Simulation summary

According to BLYP, rhombohedral S in R-3 (remark: it relaxed far from the starting structure) has a lattice constant a of 19.113 Å and a lattice constant c of 9.107 Å. Experimentally, it has a = 10.818, c = 4.28 Å.
At the BLYP level, heazlewoodite (nickel subsulfide) shows a volume of 14.4 Å³ per atom. Experiment gives it a volume of 13.60 Å³/atom (diffraction).